Rh4SnAs in R-3m, no. 166
functional: DFT (LDA)
DOS within ~0.2 eV of EF: 0.569 states/eV per atom

WCo2Si in Fm-3m, no. 225
functional: AM05
DOS within ~0.2 eV of EF: 1.426 states/eV per atom
⟨vF⟩: 2.009 10⁵ m/s
spin polarization around the Fermi energy: -40.43 %
largest atomic spin magnetic moment: 0.341 μ_B

ordered Sc0.5Ga0.5N in P4/mmm, no. 123
functional: DFT-PBEsol
mean atomic volume: 10.4 Å³/atom

GaS (gallium(II) sulfide), nanosheet, uniaxial strain of +6% in the sheet plane, transverse to the shortest primitive vector
functional: DFT-PBE
mean distance to the closest neighbouring atom: 2.381 Å
distance between the outermost atomic planes: 4.583 Å
shortest S–neighbor distance in the first coordination shell: 2.381 Å
longest S bond length in the first coordination shell: 2.432 Å
transverse in-plane strain ε_trans: -1.124 %

PbSnO2 in I-4m2, no. 119
functional: r2SCAN+D3(BJ)
remark: doubtful: it includes the strain energy of another functional's geometry
configurational energy (Pmma ordering taken as zero): -2.182 meV per atom

L12 HfAl3 in Pm-3m
functional: DFT (r2SCAN)
ρ: 6.442 g/cm3
mean distance to the closest neighbouring atom: 2.870 Å
a: 4.059 Å
mean bond length between the Al site and its 12 nearest neighbours: 2.870 Å
measured: HfAl3 (I4/mmm): density 6.31 g/cm³ (X-ray)

AuCuZn2 in Fm-3m, on the lattice of AuAgZn2
functional: DFT-PBE
mean distance to the closest neighbouring atom: 2.755 Å
mean bond length between the Cu site and its 8 nearest neighbours: 2.755 Å

AgAu4Pd in P-6m2
functional: PET-OMat-S (machine-learned potential)
lowest ω_opt(Γ) (< 0 if imaginary): -53.70 cm^-1

Sb (antimony) in Pm-3m, no. 221
functional: rSCAN
mean atomic volume: 29.6 Å³/atom
measured: volume 31.55 Å³/atom (diffraction)

HfGeO4 (hafnium germanate) in I-4m2, no. 119, with the lattice vectors of HfTiO4
functional: DFT-PBEsol
electron effective mass m*: 0.50 m0

ordered NbAs0.125P0.875 in C2, no. 5, uniaxial [100] strain of +1.5%
functional: DFT-PBEsol
calculated bandgap: 0.00 eV

CoTiNi2Ge4 in Pm, no. 6, +2% equibiaxial strain in (100)
functional: DFT-PBEsol
remark: doubtful
longest Co bond length in the first coordination shell: 2.965 Å

Sr2TiIrO6 in P4/mmm, no. 123
functional: DFT (r2SCAN)
formation energy per atom: -2.66 eV atom⁻¹

KBiTi2O6 in Fm-3m, no. 225
functional: DFT-PBE
formation energy per atom: -2.32 eV atom⁻¹

LiVOS in P3m1, no. 156
functional: DFT-PBEsol
formation energy per atom: -1.59 eV atom⁻¹

Al3BSb2As2 in Pmm2, no. 25
functional: SevenNet-l3i5 (machine-learned potential)
mean atomic volume: 24.2 Å³/atom

CrTi4NbN6 in P-3m1, no. 164, uniaxial [0001] strain of +1%
functional: DFT-PBEsol
remark: doubtful
magnetic moment per atom: 0.18 Bohr magnetons per atom

MnFePdNi5 in Amm2, no. 38
functional: AM05
magnetic moment per atom: 1.21 Bohr magnetons per atom

K2InBiI6 in Fm-3m, no. 225, external pressure of 1.5 GPa
functional: DFT-PBEsol
mean atomic volume: 43.3 Å³/atom

Cr2HfAlN4 in P2/m, no. 10
functional: DFT (r2SCAN)
DOS within ~0.2 eV of EF: 0.178 states/eV per atom
spin polarization around the Fermi energy: -49.91 %
largest atomic spin magnetic moment: 2.607 μ_B

SiO2 (silica) in Pccn, no. 56, +0.8% equibiaxial strain in (100)
functional: Tersoff (force field)
strain-induced change in total energy: 0.763 meV per atom
average in-plane normal stress (+ tensile, − compressive): 1.023 GPa

Si2CGe in P-4m2, no. 115
functional: GFN1-xTB (tight binding)
mean atomic volume: 16.3 Å³/atom

NbMo2CN2 in P-6m2
functional: DFT-PBEsol
formation energy per atom: -0.77 eV atom⁻¹

ordered Mg0.5Cd0.5Te in P3m1, no. 156, +1.5% equibiaxial strain in (0001)
functional: HSE06@PBE
calculated bandgap: 2.01 eV

lonsdaleite (C) in P63/mmc
functional: DFT-PBE
isotropic shear modulus μ (Hill approximation): 523.7 GPa
VRH-averaged elastic modulus E: 1121 GPa
C11: 1184 GPa
C12: 96.97 GPa
C13: 14.71 GPa
measured: C (Fd-3m): shear modulus 534 GPa; C (diamond, Fd-3m): Young's modulus 1200 GPa (298 K)

SrAl2HfO6 in I-42m, no. 121
functional: DFT (r2SCAN)
mean atomic volume: 10.1 Å³/atom

ordered In0.625Ga0.375Se in C2, no. 5
functional: SCAN
direction-averaged hole mass mh (harmonic mean): 0.293 m0

Sr2ZrPbO6 in P4/mmm, no. 123
functional: DFT-PBEsol
mean atomic volume: 14.6 Å³/atom

FeZn13 in C2/m, -0.8% biaxial strain in the (001) plane
functional: DFT-PBEsol
longest Zn bond length in the first coordination shell: 3.118 Å
strain along the (001) plane normal: 0.656 %

Zn5C2Te in P-62m
functional: DFT-PBE
lowest ω_opt(Γ) (< 0 if imaginary): 37.35 cm^-1

KMgYN2 in P-4m2, no. 115, external pressure of 3 GPa
functional: DFT (LDA)
electron effective mass m*: 0.33 m0

BaSrSb in Imm2
functional: DFT-PBE
mean atomic volume: 41.5 Å³/atom